* Hf$_2$W$_7$ [P-3m1], biaxial ε$_∥$ = -2%, (0001) plane: r2SCAN DOS within ~0.2 eV of E$_F$ 0.652 states/eV per atom, energy difference ΔE with respect to the unstrained lattice 13.70 meV per atom, mean in-plane stress σ$_∥$ (positive = tensile) -6.636 GPa
* Fe4Ti3Si [Im-3m], at 5 GPa: rSCAN DOS within ~0.2 eV of E$_F$ 0.111 states/eV per atom
* PdAu2In [P3m1], -2.25% uniaxial strain along [11-20]: WC DOS within ~0.2 eV of E$_F$ 0.352 states/eV per atom, mean Fermi velocity ⟨v$_F$⟩ 7.530 10⁵ m/s, σ$_{uniaxial}$ (tensile > 0) -0.187 GPa
* Heusler CrNi$_2$Al: HSE06 DOS within ~0.2 eV of E$_F$ 0.191 states/eV per atom, spin polarisation near the Fermi level 82.46 %, maximum atom-resolved spin moment 3.454 Bohr magnetons
* In2Ga3N3Sb2 [R3m]: PBEsol DOS within ~0.2 eV of E$_F$ 0.212 states/eV per atom
* HfRhIn5 [P4/mmm], at 1 GPa: r2SCAN DOS within ~0.2 eV of E$_F$ 0.373 states/eV per atom
* Heusler NbCo2Al [Fm-3m]: GAM DOS within ~0.2 eV of E$_F$ 0.256 states/eV per atom, mean Fermi velocity ⟨v$_F$⟩ 3.556 10⁵ m/s, spin polarisation near the Fermi level 92.27 %, maximum atom-resolved spin moment 1.155 Bohr magnetons [measured: ordered moment = 0.67 μB (for Co)]
* PtNO$_2$F$_6$ [Cmmm], pressurized to 8 GPa: revTPSS DOS within ~0.2 eV of E$_F$ 0.556 states/eV per atom, spin polarisation near the Fermi level -74.11 %, maximum atom-resolved spin moment 0.449 Bohr magnetons
* PtAgF$_4$ [C2/m]: PBEsol (remark: doubtful) DOS within ~0.2 eV of E$_F$ 0.819 states/eV per atom
* Sc$_2$Pb [P4/nmm]: HSE06 DOS within ~0.2 eV of E$_F$ 0.261 states/eV per atom
* TiTa7 [P4/mmm], -1% uniaxial strain along [001]: PBEsol DOS within ~0.2 eV of E$_F$ 1.515 states/eV per atom, energy difference ΔE with respect to the unstrained lattice 0.920 meV per atom, σ$_{uniaxial}$ (tensile > 0) -1.657 GPa
* Nb3C2N [Immm]: LDA (VWN) DOS within ~0.2 eV of E$_F$ 0.382 states/eV per atom
* AlB$_2$N$_2$Sb [Imm2], keeping the AlB$_2$N$_2$As lattice: r2SCAN DOS within ~0.2 eV of E$_F$ 0.159 states/eV per atom
* ordered CdS$_{0.2}$Te$_{0.8}$ [R-3m]: r2SCAN DOS within ~0.2 eV of E$_F$ 0.286 states/eV per atom
* Nb$_7$Ru [Im-3m], uniaxial [001] strain of +4.5%, laterally clamped: vdW-DF2 DOS within ~0.2 eV of E$_F$ 1.093 states/eV per atom
* Zr$_2$Ag$_2$Tl$_3$Sn [Fmmm]: vdW-DF-cx DOS within ~0.2 eV of E$_F$ 0.429 states/eV per atom
* YNi4SnAl2 [R-3m], on the lattice of YNi4GaAl2: vdW-DF2 DOS within ~0.2 eV of E$_F$ 0.630 states/eV per atom
* UPt$_5$Al$_2$ [I4/mmm]: HSE06 DOS within ~0.2 eV of E$_F$ 0.187 states/eV per atom, spin polarisation near the Fermi level 2.28 %, maximum atom-resolved spin moment 1.840 Bohr magnetons
* W$_3$Co$_2$Al$_3$ [P-62m], biaxial ε$_∥$ = -2.4%, (11-20) plane: PBEsol DOS within ~0.2 eV of E$_F$ 0.651 states/eV per atom, energy difference ΔE with respect to the unstrained lattice 12.40 meV per atom, mean in-plane stress σ$_∥$ (positive = tensile) -5.466 GPa
* Hf$_3$PdNi$_2$ [P4/mmm]: vdW-DF3-opt1 DOS within ~0.2 eV of E$_F$ 0.963 states/eV per atom
* Sr2Co4CuSb3 [P-4m2]: r2SCAN DOS within ~0.2 eV of E$_F$ 0.569 states/eV per atom, spin polarisation near the Fermi level -23.95 %, maximum atom-resolved spin moment 1.546 Bohr magnetons
* Ti$_2$CrIr$_2$CuGa$_2$ [P-4m2], under uniaxial strain of +1.5% in the [100] direction: MS-PBEl DOS within ~0.2 eV of E$_F$ 0.419 states/eV per atom, spin polarisation near the Fermi level -26.45 %, maximum atom-resolved spin moment 1.859 Bohr magnetons
* Pd$_7$Al$_3$ [C2/m], (010) plane strained biaxially by -2.4%, remaining dimensions unchanged: PBEsol DOS within ~0.2 eV of E$_F$ 0.297 states/eV per atom, energy difference ΔE with respect to the unstrained lattice 21.65 meV per atom, mean in-plane stress σ$_∥$ (positive = tensile) -10.89 GPa
* antiperovskite FeCo$_3$N: PBEsol DOS within ~0.2 eV of E$_F$ 0.805 states/eV per atom, spin polarisation near the Fermi level -68.50 %, polycrystalline shear modulus in the Voigt-Reuss-Hill approximation 121.0 GPa, modulus of elasticity (Hill average) 312.8 GPa, stiffness matrix element C11 460.5 GPa, stiffness matrix element C12 148.1 GPa